DFT results

the RPA on formation and cohesion (on r2SCAN's orbitals) run on iron germanide in P4/mmm finished: atomisation energy per atom within the random phase approximation (RPA) = 3.91 eV/atom, random-phase-approximation (RPA) formation energy = 0.132 eV/atom
r2SCAN+U run on Mg₃NiO₄ in Pm3̄m finished: rigidity modulus = 129 GPa, E = 310 GPa
r2SCAN+rVV10 run on BiSiTe₃ in P3̄1m finished: atomic volume = 33.7 Å^3/atom
DFT-r2SCAN run on Cr₁₀O₁₅Sr in Cmce finished: largest atomic magnetic moment = 2.65 Bohr magnetons, saturation magnetization = 0.00 T, abs((N_↑ − N_↓)/(N_↑ + N_↓)) at EF = 0.00 %, energy gain of the FM state over the most stable alternative spin configuration = -85 meV per magnetic atom
DFT-r2SCAN run on Fe₄Ge₂Y(211) slab in P4₂/mnm finished: specific surface energy = 1.58 J m⁻²
derived from the RPA on formation and cohesion (on r2SCAN's orbitals) run on Co₃Fe₅ in Im3̄m finished: −ΔHf per unit mass (RPA) = 0.239 kJ/g
DFT-r2SCAN run on Tm3Mn3Ga2Si in P-62m finished: atomic volume = 19.2 Å^3/atom; vs lab value: volume 19.05 Å³/atom (diffraction)
DFT-HSE06 run on H₉KMg₃Rb₂ in R3̄m finished: calculated direct gap Eg^dir = 4.59 eV
DFT-r2SCAN run on La2PtSi3 in P6/mmm finished: D_calc = 7.01 g/cm^3, energy above the lowest-energy combination of other phases = -75 meV/atom, cohesive energy of the solid = 5.69 eV/atom, Fermi-level density of states = 0.50 per eV per atom
DFT-r2SCAN run on skutterudite cobalt triphosphide finished: atomic volume = 14.2 Å^3/atom; vs lab value: volume 14.33 Å³/atom (diffraction)
G₀W₀@r2SCAN (with r2SCAN's spin-orbit coupling added) run on Al₃GaSb₄ in P4̄3m finished: calculated lowest direct energy gap at the G0W0 level including spin–orbit interaction = 1.31 eV, calculated direct QP gap minus fundamental QP gap (G_0W_0, SOC included) = 0.23 eV
DFT-r2SCAN run on Cr₃GeN(100) slab in P4̄2₁m finished: specific surface energy = 1.56 J m⁻²
DFT-r2SCAN run on Ca₂Cl₅Na in Cmcm finished: atomic volume = 30.3 Å^3/atom
DFT-r2SCAN run on ScHfSi2 in Amm2, (100) surface finished: specific surface energy = 1.66 J m⁻²
G0W0 with spin-orbit coupling run on AsSSi in P1̄ finished: calculated bandgap = 2.37 eV
r2SCAN+U run on Bi₂FeGaO₆ in Pc finished: formation energy from the elements = -1.63 eV/atom